Calculated properties

DFT (PBEsol) run on Ti2CoAl3 (110) (space group No. 99), film 8.2 angstroms in thickness finished: surface formation energy = 1.76 J m⁻²
DFT (PBEsol) run on SnPb2S3 (010) (space group No. 71), film 8.8 angstroms in thickness finished: surface formation energy = 0.29 J m⁻²
HSE03 run on 2H-SnS2 (space group P-3m1), sheet, 3 layers finished: calculated Eg = 2.11 eV; vs observed: SnS2 (P-3m1): band gap 2.27 eV (monolayer)
PBE0@PBE run on matlockite-type PbFBr, S_{Br}, 1 of 8 replaced finished: calculated maximum gap around the Fermi energy = 2.050 eV, calculated HOMO-LUMO energy gap ΔEHL = 1.931 eV, cell spin magnetic moment = 1 μ_B, highest spin moment of any atom = 0.400 μ_B
r2SCAN+D3(BJ) run on Mo2SBr2 (space group No. 63) finished: unit-cell parameter a = 17.40 Å, cell parameter along the b axis = 6.612 Å, lattice constant c = 11.96 Å; vs observed: a = 17.27, b = 6.58, c = 11.9 Å (single crystal, 297 K, single-crystal X-ray diffraction, on the paper's own axes)
MACE-MPA-0 (machine-learned potential) run on LiPdAgIn (space group F-43m) finished: compression modulus = 77 GPa
DFT (PBEsol) run on CuIn4 (110) (space group No. 68), film 5.5 angstroms in thickness finished: mean distance to the closest neighbouring atom = 2.644 Å, vertical distance between the film's topmost and bottommost nuclei = 3.205 Å, shortest interatomic distance d_min = 2.434 Å
r2SCAN+D4 run on Hg2ZnTe3 (space group No. 1), Bi_{Te} (site 5 of 6), 1 of 12 replaced (remark: doubtful: it includes the strain energy of another functional's geometry) finished: substitution energy = 1.36 eV